CdSnO3, (0001) film, about 15 Å thick (on the ordered crystal's own axes) | WC | valence band maximum below the vacuum level 6.4 eV
BN in P-6m2, sheet, 2 layers | rev-vdW-DF2 (remark: doubtful) | valence band maximum below the vacuum level 6.0 eV
wurtzite cadmium sulfide(112̄0) slab in P6₃mc, hexagonal, film thickness 4.2 Å | HSE06@PBE | valence band maximum below the vacuum level 6.9 eV [experiment: CdS (P63mc): ionisation energy 7.21 eV]
alpha-tin selenide in Pnma, orthorhombic, two-dimensional structure, thickness 1 layer | HSE06@PBE | valence band maximum below the vacuum level 4.6 eV [experiment: SnSe (orthorhombic (GeS-type, Pnma)): ionisation energy 4.92 eV ((100) face, XPS secondary cut-off)]
trigonal CSi₇(112̄0) slab in P3m1, trigonal, film thickness 9.1 Å | GGA-PBEsol | valence band maximum below the vacuum level 4.9 eV
monoclinic Bi₂InSbTe₆ in Pm, monoclinic, two-dimensional structure, thickness 1 layer | r2SCAN+D3(BJ) (remark: doubtful) | valence band maximum below the vacuum level 5.5 eV
beta-BaZn2As2 in I4/mmm, (101) surface, 11.7 Å film | r2SCAN+D3(BJ) | valence band maximum below the vacuum level 4.6 eV
orthorhombic lithium metasilicate(110) slab in Cmc2₁, orthorhombic, film thickness 4.7 Å | r²SCAN | valence band maximum below the vacuum level 5.9 eV
R8 germanium(101̄0) slab, d_slab = 3.6 Å, hydrogen termination | r²SCAN | valence band maximum below the vacuum level 5.5 eV
tetragonal IrNa₄O₄(001) slab in I4/m, tetragonal, film thickness 9.5 Å | r²SCAN (remark: doubtful) | valence band maximum below the vacuum level 4.0 eV
Sr2ZrTiO6 in I4/m, (100) surface, 11.2 Å film | vdW-DF | valence band maximum below the vacuum level 6.0 eV
HfZrO4 in I41/a, (110) surface, 3.5 Å film | r²SCAN | valence band maximum below the vacuum level 6.3 eV